According to r²SCAN+D3(BJ), an ultrathin sheet of tetragonal ZnI2 (P42/nmc, #137) (number of layers: 2) has a calculated smallest direct gap of 3.133 eV. As measured, bulk ZnI2 (I41/acd) has a band gap of 4.75 eV. According to DFT-PBE, Nb at the vanadium position in tetragonal V2AlO4 (I41/amd, #141) (1 out of 8) has a density of states within about 0.4 eV of the Fermi level of 0.362 states/eV per atom, a spin polarisation near the Fermi level of -4.32 %, a net spin moment of the cell of 1.059 μB and a largest spin moment on one atom of 1.740 μB. At the DFT (r2SCAN) level, the (010) surface of marcasite-type FeP2 (Pnnm) (16.9 Å film) (remark: doubtful) shows a mean distance to the nearest neighbour of 2.212 Å, a distance between the film's outermost nuclei of 15.66 Å and a shortest distance between two atoms of 2.131 Å. According to DFT (r2SCAN), zinc-blende AlAs has a volume of 22.9 Å³/atom. Measurements on it find a volume of 22.67 Å³/atom (diffraction). At the DFT-PBEsol level, a (110) slab of tetragonal CoCuAl2 (P4/mmm, #123) (thickness t = 4.0 Å) shows a surface energy of 1.86 J/m2. According to TPSS, trigonal ordered In0.5Al0.5N (P3m1, #156) (with +1.5% equibiaxial strain parallel to (0001) in the ordered crystal's frame) has a calculated widest gap near the Fermi level of 0.840 eV and a calculated gap between filled and empty levels of 0.840 eV. In experiments on In0.5Al0.5N (alloy, wurtzite, P63mc), the optical gap is 2.56 eV (film, sputtered on sapphire, degenerate n-type 10^20-10^21 cm-3, Burstein-Moss shifted). At the DFT (LDA) level, orthorhombic ordered Si0.125Ge0.875 (Cmm2, #35) (with -1% equibiaxial strain applied parallel to (110)) shows a calculated gap between filled and empty levels of 0.039 eV. According to DFT (LDA), the (100) surface of MgSiO3 (C2/m) (18.5 Å film) has a calculated smallest direct gap of 4.551 eV. In experiments on bulk MgSiO3 (enstatite, Pbca), the band gap is 8.8 eV (300 K, normal-incidence specular reflectance). According to DFT-PBE, trigonal BeGa2Ti3 (P-3m1, #164) (remark: doubtful: it includes the strain energy of another functional's geometry) has an energy of mixing from BeTi and GaTi in the Pm-3m structure of 11.84 meV/atom. According to HSEsol, a (11-20) slab of wurtzite InN (thickness t = 7.1 Å) has a calculated band gap of 1.22 eV. As measured, bulk InN (P63mc) has a band gap of 0.7 eV (approximate). According to MACE-MPA-0+D3(BJ) (machine-learned potential), trigonal Al6In2Te2Se3S3 (P3m1, #156) has a bulk modulus of 29 GPa. According to DFT (LDA), the (100) surface of RhCuAl4 (I422) (12.1 Å film) (remark: doubtful: it includes the strain energy of another functional's geometry) has a surface energy of 1.72 J/m2. According to DFT-PBEsol, a (100) slab of t-ZrO2 (thickness t = 10.8 Å) has a surface energy of 1.18 J/m2. When ZrO2 (tetragonal, P42/nmc) is measured, the mean surface energy is 0.9 J/m² (nanostructure, surface enthalpy, nanocrystalline samples, area from XRD crystallite size, oxide melt solution calorimetry). According to MACE-MPA-0 (machine-learned potential), orthorhombic TiHfZrNbO8 (Pmmm, #47) has a formation energy of -3.21 eV/atom. At the DFT (r2SCAN) level, orthorhombic In2AlGaP3As (Amm2, #38) shows a density of 4.362 g/cm³, a mean distance to the nearest neighbour of 2.438 Å, a lattice constant a of 4.052 Å, a lattice constant b of 8.073 Å, a lattice constant c of 11.50 Å and a mean distance from Ga to its 4 nearest neighbours of 2.412 Å. According to DFT-PBEsol, the (11-20) surface of TiTaCN (R3m) (9.2 Å film) (remark: doubtful) has a density of states within about 0.2 eV of the Fermi level of 0.307 states/eV per atom. According to HSE06@PBE, cassiterite (SnO2) has a calculated smallest direct gap of 2.724 eV. Experimentally, it has a band gap of 3.6 eV (n-type). According to DFT (r2SCAN), monoclinic VSnS3Se (P21/m, #11) (remark: doubtful: it includes the strain energy of another functional's geometry) has a formation energy of -0.62 eV/atom. According to DFT (r2SCAN), monoclinic ordered Hf0.5Zr0.5O2 (Pc, #7) has a lattice constant a of 5.125 Å, a lattice constant b of 5.194 Å, a lattice constant c of 5.299 Å and a β of the conventional cell of 99.41 °. At the PBE0@PBE level, a (11-20) slab of rhombohedral NaHFCl (R3m, #160) (thickness t = 10.2 Å) shows a calculated band gap of 6.92 eV. At the PBE+D3 level, Ag substituting for Cd in α-CdSO4 (Pmn21) (1 in 4) shows a calculated widest gap near the Fermi level of 2.380 eV and a calculated gap between filled and empty levels of 0.000 eV. At the DFT (LDA) level, orthorhombic Al3AsSb2 (Imm2, #44) shows a hole mass (harmonic mean over directions) of 0.191 m_e, a shear modulus (Hill average) of 32.70 GPa and a Young's modulus (Hill average) of 83.34 GPa. At the DFT-PBE level, GaAl3N4 (Cm) (remark: doubtful: it includes the strain energy of another functional's geometry) shows a formation energy of -1.20 eV/atom. At the DFT-PBEsol level, a (010) slab of orthorhombic SnGe5 (Imm2, #44) (H-terminated 18.5 Å slab) shows an ionization potential of 4.13 eV. According to Tersoff (force field), orthorhombic Si9C (Imm2, #44) has a bulk modulus of 110 GPa. According to DFT (r2SCAN), rhombohedral ordered Cd0.5Zn0.5Se (R3m, #160) has a calculated band gap of 1.36 eV. In the lab, Cd0.5Zn0.5Se (alloy, F-43m) shows a band gap of 2.1 eV (experimental value quoted from Adachi's 2009 compilation). According to MACE-MPA-0 (machine-learned potential), tetragonal ordered PtGe0.5Si0.5 (P4mm, #99) has an elastic constant C44 of 50.92 GPa, a Poisson's ratio (Hill average) of 0.352, a longitudinal speed of sound in a polycrystal of 4.392 km/s, a transverse speed of sound in a polycrystal of 2.100 km/s and an elastic Debye temperature of 283.3 K. At the PET-OMAD-S+D3(BJ) (machine-learned potential) level, Al2CS (R3m) shows a volume of 14.9 Å³/atom. According to DFT-PBE, a (11-20) slab of rhombohedral ordered AlAs0.5Sb0.5 (R3m, #160) (thickness t = 10.6 Å) has a surface energy of 0.56 J/m2. According to DFT (LDA), fluorite-type CoSi2 has a lattice constant a of 5.274 Å, a density of 5.210 g/cm³, a mean distance to the nearest neighbour of 2.284 Å and a mean distance from Co to its 8 nearest neighbours of 2.284 Å. When it is measured, a = 5.356 Å (CaF2 structure, 298 K) and the density is 4.954 g/cm³ (cubic). At the AM05 level, a (11-20) slab of hexagonal PdSe (P63/mmc, #194) (thickness t = 7.6 Å) shows a calculated band gap of 0.00 eV. Experiment gives bulk PdSe (P42/m) a band gap of 0.2 eV (thermal gap). At the PBEsol+D3 level, a (11-20) slab of wurtzite GaSb (P63mc, #186) (thickness t = 10.8 Å) shows an electron affinity of 3.71 eV. Experimentally, GaSb (zincblende, F-43m) has an electron affinity of 4.03 eV (298 K).